First-principles data

ordered AlP0.5As0.5 [R3m], nitrogen substituting for phosphorus, sublattice concentration 1/7 | GGA-PBEsol | a: 3.879 Å | c lattice constant: 19.02 Å | avg. dopant–NN distance (4 neighbors): 1.995 Å | ΔV/V (per-atom volumes): -4.628 %
Ge3N4 [I-43d], bismuth substituting for germanium, sublattice concentration 1/12 | GGA-PBE | a: 6.983 Å | avg. dopant–NN distance (4 neighbors): 2.199 Å | ΔV/V (per-atom volumes): 4.830 %
tetragonal RuSrO3 [I4/mcm] | GGA-PBEsol | a: 5.489 Å | c lattice constant: 7.910 Å | D_calc: 6.597 g/cm3 | mean distance to the closest neighbouring atom: 2.086 Å | mean Sr–neighbor distance (12 nearest neighbors): 2.770 Å [expt.: RuSrO3 (orthorhombic, Pnma): density = 6.484 g/cm³]
In4Te3 [R-3m] | r²SCAN | a: 4.361 Å | c lattice constant: 39.12 Å
La3Sn [Pm-3m], Bi substituting for Sn, 1 in 8 | GGA-PBE | a: 5.052 Å | avg. dopant–NN distance (12 neighbors): 3.600 Å | ΔV/V (per-atom volumes): 0.259 %
C15 NbCr2 [Fd-3m] | GGA-PBEsol | a: 6.864 Å [expt.: a = 6.99 Å]
Sn2Cu2La [P4/nmm], antimony substituting for tin (5-fold site), Sb doping level: 12.5% | r²SCAN | a: 4.477 Å | c lattice constant: 10.71 Å | avg. dopant–NN distance (5 neighbors): 2.607 Å | ΔV/V (per-atom volumes): -0.077 %
ZrCuSiAs [P4/nmm] | r²SCAN | a: 3.651 Å | c lattice constant: 9.712 Å [expt.: a = 3.674, c = 9.571 Å (ZrCuSiAs type)]
AlScO3 [R3c], lead substituting for aluminum, Pb doping level: 25% | GGA-PBEsol | a: 5.198 Å | c lattice constant: 13.92 Å | avg. dopant–NN distance (6 neighbors): 2.318 Å | ΔV/V (per-atom volumes): 10.74 %
W2Se3Te [P3m1], Cr substituting for W (next to 6 Se), 1 in 8 | rev-vdW-DF2 (remark: doubtful) | a: 3.352 Å | c lattice constant: 13.29 Å | avg. dopant–NN distance (6 neighbors): 2.483 Å | ΔV/V (per-atom volumes): -0.852 %
In6Ga2PAs7 [Pm] | r²SCAN | a: 5.956 Å | lattice constant b: 4.223 Å | c lattice constant: 16.94 Å
SnSb2Te4 [R-3m] | r2SCAN+rVV10 | a: 4.337 Å | c lattice constant: 42.20 Å | D_calc: 6.324 g/cm3 | mean distance to the closest neighbouring atom: 3.059 Å | mean spacing of neighbouring layers: 14.07 Å [expt.: a = 4.298, c = 41.57 Å (X-ray diffraction), density = 6.493 g/cm³ (trigonal, calculated from lattice parameters)]
Sc3InAlN5 [I4mm] | GGA-PBEsol | a: 3.145 Å | c lattice constant: 22.21 Å
zinc-blende GaN [F-43m] | GGA-PBE | a: 4.549 Å | D_calc: 5.907 g/cm3 | mean distance to the closest neighbouring atom: 1.970 Å | mean N–neighbor distance (4 nearest neighbors): 1.970 Å [expt.: a = 4.5 Å (cubic), density = 6.095 g/cm³ (zincblende)]
TiZrS2Se2 [Pm] | PBE+D3(BJ) | a: 5.782 Å | lattice constant b: 3.556 Å | c lattice constant: 6.160 Å | D_calc: 4.736 g/cm3 | mean distance to the closest neighbouring atom: 2.494 Å | cell angle beta (conventional cell): 90.11 degrees
Ge2SiN4 [I-42d], antimony substituting for germanium, sublattice concentration 1/8 | r²SCAN | a: 6.837 Å | c lattice constant: 6.622 Å | avg. dopant–NN distance (4 neighbors): 2.078 Å | ΔV/V (per-atom volumes): 3.501 %
anti-ThCr2Si2-type BiLa2O2 | GGA-PBEsol | a: 4.030 Å | c lattice constant: 14.06 Å [expt.: a = 4.084 Å (powder)]
ordered CoGe0.125Si0.875 [R3], nickel substituting for cobalt (site 4 of 4), sublattice concentration 1/16 | GGA-PBEsol | a: 6.233 Å | c lattice constant: 15.33 Å | avg. dopant–NN distance (13 neighbors): 2.531 Å | ΔV/V (per-atom volumes): 0.262 %
GaIn3Se2S2 [P3m1], with -3% equibiaxial strain applied parallel to (0001) | PBE+D3(BJ) | a: 3.770 Å | c lattice constant: 16.60 Å
ZrSnS2Se2 [P3m1], In substituting for Sn (next to 6 S), 1 in 6 | rev-vdW-DF2 | a: 3.758 Å | c lattice constant: 23.42 Å | avg. dopant–NN distance (6 neighbors): 2.646 Å | ΔV/V (per-atom volumes): -1.513 %
Nb2Ta4CN5 [Pm] | GGA-PBE | a: 5.235 Å | lattice constant b: 2.923 Å | c lattice constant: 9.139 Å | D_calc: 11.77 g/cm3 | mean distance to the closest neighbouring atom: 2.093 Å | cell angle beta (conventional cell): 90.04 degrees
AgP2 [P21/c] | GGA-PBEsol | a: 6.141 Å | lattice constant b: 5.021 Å | c lattice constant: 7.757 Å [expt.: a = 6.217, b = 5.059, c = 7.806 Å (on the paper's own axes)]
Al3Ga3In2N8 [Pm] | GGA-PBEsol | a: 5.598 Å | lattice constant b: 3.233 Å | c lattice constant: 10.60 Å
Cs2HF [R-3m] | GGA-PBEsol | a: 4.300 Å | c lattice constant: 21.21 Å | D_calc: 4.194 g/cm3 | mean distance to the closest neighbouring atom: 3.024 Å | shortest nearest-neighbor distance: 3.000 Å
c-BP | GGA-PBE | a: 4.546 Å | D_calc: 2.954 g/cm3 | mean distance to the closest neighbouring atom: 1.969 Å | mean B–neighbor distance (4 nearest neighbors): 1.969 Å [expt.: a = 4.538 Å (zinc blende, single crystal, 100 K, single-crystal XRD), density = 2.94 g/cm³ (zincblende)]
ReMoS4 [Pm] | PBE+D3(BJ) | a: 5.456 Å | lattice constant b: 3.111 Å | c lattice constant: 6.266 Å | D_calc: 6.693 g/cm3 | mean distance to the closest neighbouring atom: 2.385 Å | cell angle beta (conventional cell): 106.8 degrees
SnVS3Se [P21/m] | PBE+D3(BJ) | a: 6.374 Å | lattice constant b: 3.472 Å | c lattice constant: 11.06 Å | D_calc: 4.679 g/cm3 | mean distance to the closest neighbouring atom: 2.435 Å | cell angle beta (conventional cell): 91.67 degrees
A15 V3Si [Pm-3n] | r²SCAN | a: 4.678 Å [expt.: a = 4.725 Å (cubic, single crystal, 293 K, plastically deformed under 10%, 24.9 at% Si, Kossel X-ray diffraction)]
CdHgSeTe [R3m] | GGA-PBEsol | a: 4.458 Å | c lattice constant: 21.80 Å | D_calc: 6.898 g/cm3 | mean distance to the closest neighbouring atom: 2.696 Å | shortest nearest-neighbor distance: 2.662 Å
2H-MoTe2, with +2% equibiaxial strain applied parallel to (0001) | rev-vdW-DF2 | a: 3.604 Å [expt.: unstrained MoTe2 (2H, P63/mmc): a = 3.519, c = 13.964 Å (slightly Te-deficient, MoTe2-x with x 0.01-0.1)]
CoAl6 [C2/m] | GGA-PBE | a: 8.724 Å | lattice constant b: 3.910 Å | c lattice constant: 6.171 Å | D_calc: 3.519 g/cm3 | mean distance to the closest neighbouring atom: 2.671 Å | cell angle beta (conventional cell): 98.08 degrees
AlTi4Si3 [I4/mmm] | r²SCAN | a: 5.477 Å | c lattice constant: 7.794 Å